{"compound": "orthorhombic Ti2Cd", "space_group": "Fmmm", "method": "MACE-MPA-0 (machine-learned potential)", "average volume per atom [Å³ per atom]": 18.3, "experiment": "Ti2Cd (I4/mmm): volume = 18.36 Å³/atom (diffraction)"}
{"compound": "YNi2Cu4", "space_group": "I4/mmm", "method": "r²SCAN", "D(E) averaged from about 0.2 eV below to about 0.2 eV above EF [states/eV per atom]": 0.476}
{"compound": "tetragonal In3Al2As5", "space_group": "I-4m2", "method": "r²SCAN", "ρ [g/cm³]": 4.918, "mean nearest-neighbor separation [Å]": 2.554, "lattice parameter a [Å]": 4.193, "unit-cell parameter c [Å]": 29.70, "average As-site bond length (4 nearest neighbors) [Å]": 2.571}
{"compound": "orthorhombic Sr3Fe2O5", "space_group": "Immm", "system": "at 6 GPa", "method": "SevenNet-l3i5 (machine-learned potential)", "lowest optical phonon frequency at Γ (imaginary shown as negative) [1/cm]": 67.85}
{"compound": "orthorhombic VHf2MoC4", "space_group": "Pmmm", "method": "rev-vdW-DF2", "D(E) averaged from about 0.2 eV below to about 0.2 eV above EF [states/eV per atom]": 0.441}
{"compound": "triclinic MgZnHg2O4", "space_group": "P-1", "method": "SevenNet-0 (machine-learned potential)", "E_f [eV/atom]": -1.13}
{"compound": "TiTa5Pt2", "space_group": "P-4m2", "method": "GGA-PBEsol", "average volume per atom [Å³ per atom]": 16.7}
{"compound": "MoNb2TaC4", "space_group": "Pmmm", "method": "HSE", "remark": "doubtful: it includes the strain energy of another functional's geometry", "E_f [eV/atom]": -0.48}
{"compound": "monoclinic MgHf2In3", "space_group": "P2/m", "method": "r²SCAN", "average volume per atom [Å³ per atom]": 21.3}
{"compound": "orthorhombic Hg3ZnS2Te2", "space_group": "Pmm2", "system": "+1.2% biaxial strain in the (001) plane", "method": "HSE", "theoretical energy gap [eV]": 0.26}
{"compound": "MnMo4", "space_group": "R-3m", "method": "GGA-PBEsol", "remark": "not the ground state", "elastic modulus C13 [GPa]": 150.2, "elastic modulus C33 [GPa]": 387.5, "elastic modulus C44 [GPa]": 117.0, "largest local magnetic moment (spin contribution) [μB]": 1.010, "ν (Hill average)": 0.283, "vL (polycrystal) [km s⁻¹]": 6.030}
{"compound": "orthorhombic MgSeO4", "space_group": "Pmn21", "method": "r2SCAN+D3(BJ)", "E_f [eV/atom]": -1.60, "experiment": "MgSeO4 (phase not stated): formation enthalpy = -968.51 kJ/mol, or -1.673 eV/atom (298 K)"}
{"compound": "monoclinic Hg2Te2Se3S", "space_group": "Cm", "system": "+1.5% biaxial strain in the (001) plane, other dimensions held", "method": "HSE06+D3(BJ)", "theoretical Eg^dir [eV]": 1.049, "strain energy [meV atom⁻¹]": 4.395, "average in-plane normal stress (+ tensile, − compressive) [GPa]": 1.775}
{"compound": "rhombohedral Ca3LaY3O9", "space_group": "R3", "method": "MVS", "remark": "doubtful", "harmonic mean of the directional hole effective masses [m₀]": 2.309}
{"compound": "chalcopyrite CuInS2", "space_group": "I-42d", "method": "GGA-PBEsol", "arithmetic mean of the Voigt and Reuss shear moduli [GPa]": 26.54, "Hill-averaged Young's modulus [GPa]": 71.29, "elastic modulus C11 [GPa]": 96.17, "elastic modulus C12 [GPa]": 64.72, "elastic modulus C13 [GPa]": 65.77, "elastic modulus C33 [GPa]": 97.14}
{"compound": "monoclinic La4O2TeS3", "space_group": "Cm", "method": "GGA-PBEsol", "harmonic mean of the directional hole effective masses [m₀]": 0.547, "arithmetic mean of the Voigt and Reuss shear moduli [GPa]": 27.51, "Hill-averaged Young's modulus [GPa]": 73.75, "highest Gamma-point phonon wavenumber of the calculated cell [1/cm]": 448.1, "formation energy referenced to the Ibam phases of La2OS2 and La2OTe2 [meV atom⁻¹]": 43.17, "ν (Hill average)": 0.340}
{"compound": "Ruddlesden–Popper Cs2CdCl4", "space_group": "I4/mmm", "method": "MN12-SX", "theoretical Eg^dir [eV]": 4.971}
{"compound": "orthorhombic MgHg3Te4", "space_group": "Amm2", "system": "on the lattice of CdHg3Te4", "method": "revPBE0", "theoretical Eg^dir [eV]": 1.103}
{"compound": "orthorhombic MgZn4SeTe4", "space_group": "Imm2", "method": "GGA-PBEsol", "effective mass of electrons [m₀]": 0.10}
{"compound": "trigonal MnNi3Ga2", "space_group": "P-3m1", "system": "+1.5% biaxial strain in the (0001) plane", "method": "PBEsol+DMFT", "theoretical energy gap [eV]": 0.00}
{"compound": "K2PdS2", "space_group": "Cmc21", "method": "r²SCAN", "ρ [g/cm³]": 3.317, "mean nearest-neighbor separation [Å]": 2.700, "lattice parameter a [Å]": 3.625, "unit-cell edge length b [Å]": 11.57, "unit-cell parameter c [Å]": 11.87, "mean first-shell distance at the K site [Å]": 3.293}
{"compound": "AgAuCuNbTe4", "space_group": "P222", "method": "r2SCAN+SOC", "remark": "doubtful: it includes the strain energy of another functional's geometry", "E_f [eV/atom]": -0.32}
{"compound": "2H-ScCuO2", "space_group": "P63/mmc", "system": "-1% uniaxial strain along [1-100]", "method": "r2SCAN+D3(BJ)-ATM", "remark": "without LO-TO splitting", "ω_max(Γ) [1/cm]": 753}
{"compound": "rhombohedral Ga3BP4", "space_group": "R3m", "method": "r²SCAN", "remark": "doubtful", "low-frequency dielectric constant": 11.1}
{"compound": "Sn6SiS8", "space_group": "F-43m", "method": "r2SCAN+rVV10", "average volume per atom [Å³ per atom]": 30.7}
{"compound": "monoclinic Pt2SSe3", "space_group": "Cm", "system": "at 4 GPa", "method": "rSCAN", "D(E) averaged from about 0.2 eV below to about 0.2 eV above EF [states/eV per atom]": 0.182}
{"compound": "MgCaZn3Te5", "space_group": "Imm2", "method": "r²SCAN", "harmonic mean of the directional hole effective masses [m₀]": 0.754}
{"compound": "orthorhombic BaMgO2", "space_group": "Pnma", "method": "GGA-PBEsol", "vL (polycrystal) [km s⁻¹]": 5.385, "polycrystalline transverse sound velocity [km s⁻¹]": 2.847, "Debye temperature ΘD from the average sound velocity [K]": 380.5}
{"compound": "hexagonal LaCuPb", "space_group": "P63mc", "method": "WC", "theoretical energy gap [eV]": 0.00}
{"compound": "tetragonal BiSeO", "space_group": "I4/mmm", "method": "r²SCAN", "E_f [eV/atom]": -0.83}
{"compound": "tetragonal Ca3BiBrCl2", "space_group": "P4/mmm", "method": "GGA-PBEsol", "E_f [eV/atom]": -1.78}
{"compound": "trigonal SnSi2Ge3", "space_group": "P3m1", "method": "GGA-PBEsol", "compression modulus [GPa]": 68}